Experiment gives Tl2O3 (Ia-3) a band gap of 1.4 eV (degenerate n-type). At the r2SCAN0 level, Tl₂O₃ (thallic oxide) (space group No. 206) shows a calculated band gap of 1.2 eV. As measured, FeTe2 (Pnnm) has a formation enthalpy of -17.3 kcal/mol (ε, 298 K). At the MS2 level, marcasite iron ditelluride (space group No. 58) shows a ΔEf of -0.3 eV per atom. Experimentally, CoCO3 (R-3c) has a bulk modulus of 125 GPa. At the PBE0 level, spherocobaltite (cobalt(II) carbonate) shows a bulk modulus of 129 GPa. According to r2SCAN+rVV10, TiRh (space group P4/mmm) (remark: in its own antiferromagnetic order) has a magnetic moment of 0.0 μ_B/atom. At the DFT-HSE06 level, CsYZnSe₃ (space group No. 63) shows a ΔEf of -1.6 eV per atom. Measurements on CuWO4 (P-1) find a bulk modulus of 139 GPa. At the HSEsol, Reuss's bound, as under hydrostatic pressure level, triclinic CuWO4 (space group P-1) shows a bulk modulus of 89 GPa. According to r2SCAN+rVV10, corrected for spin-orbit coupling, half-Heusler MnNiSb (space group No. 216) has a ΔEf of -0.4 eV per atom. At the revPBE+D3 level, A15 triniobium tin shows a magnetic moment of 0.0 μ_B/atom. In experiments on ReCl3 (R-3m), the volume is 26.13 Å³/atom (diffraction). At the vdW-DF2 level, ReCl₃ (rhenium(III) chloride) (space group No. 166) shows a V/N of 27 Å³/atom. According to vdW-DF-cx, RbCaF3 (space group Pm-3m) has a C33 of 110 GPa, a C44 of 20.5 GPa and a C66 of 20.5 GPa. At the DFT-r2SCAN level, Cs2CdSn3Se8 (space group P212121) shows a ΔEf of -0.8 eV per atom. When Ti (P63/mmc) is measured, the shear modulus is 43.4 GPa (single crystal, Hill average of measured single-crystal constants), the Young's modulus is 116 GPa (α, hcp, annealed), the Poisson's ratio is 0.34 (>99% purity), the C11 is 162 GPa (hcp alpha, single crystal, ultrasonic), the C12 is 92 GPa (hcp alpha, single crystal, ultrasonic) and the C13 is 69 GPa (α, hexagonal close-packed, single crystal, 298 K, adiabatic). At the PBE0 level, alpha-titanium shows a modulus of elasticity in shear (isotropic) of 84.8 GPa, an aggregate Young's modulus of 209 GPa, an isotropic Poisson's ratio of 0.232, a C11 of 242 GPa, a C12 of 76.5 GPa and a C13 of 69.5 GPa. At the r2SCAN0 level, NaCl-type lanthanum nitride shows a calculated band gap of 1.6 eV. Experiment gives ZnTe (F-43m) a formation enthalpy of -119.2 kJ/mol (zincblende, 298 K). At the r2SCAN+rVV10 level, ZnTe (space group F-43m) shows a ΔEf of -0.5 eV per atom. At the HSE06+D3 level, 211 MAX phase Ti₂AlC (remark: the same as without the splitting, since it is a metal in HSE06+D3) shows a highest phonon frequency as q → 0 including the nonanalytic term of 698 cm-1. As measured, Sr3Cu2Sc2O5S2 (I4/mmm) has a volume of 15.42 Å³/atom (diffraction). According to optB88-vdW, Sr₃Cu₂Sc₂O₅S₂ (space group No. 139) has a V/N of 15 Å³/atom.